Simulation summary

Compound, Space group, Case, Theory, Result, expt.
(001)-oriented ZnGa surface, Cmcm, -, r2SCAN, surface energy γ 0.60 J m-2, -
Ga7AlP8, F-43m, -, r2SCAN, volumetric mass density 3.91 g/cm3; signed distance to the hull of all other phases (positive above) 1 meV per atom; cohesive energy (E_coh) 3.71 eV atom⁻¹, -
Dy3CrO6, R-3, -, r2SCAN, B_0 166 GPa, -
Ni2NbSn, Fm-3m, "(110) surface, no spin", LDA, work function 4.80 eV, -
beta-DyAl3, R-3m, (01-15) surface, r2SCAN, surface energy γ 1.33 J m-2, -
ilmenite-type ZnSnO3, R-3, -, HSE06, calculated minimum direct energy gap 3.48 eV, "band gap 3.7 eV (powder, optical absorption)"
Al2CO, R-3m, H interstitial defect, "r²SCAN, against HSE06's band edges", "E_C − E_D 0.73 eV; min(E_T − E_V, E_C − E_T) for the deepest defect level 0.73 eV; acceptor ionisation energy (E_A − E_V) 1.03 eV; E_f(H_i⁺, E_F = E_VBM) 0.91 eV", -
α-Al2O3, R-3c, -, r2SCAN, fixed-lattice temperature coefficient of the bandgap dE_g/dT around 300 K using r2SCAN phonons -0.571 meV/K, -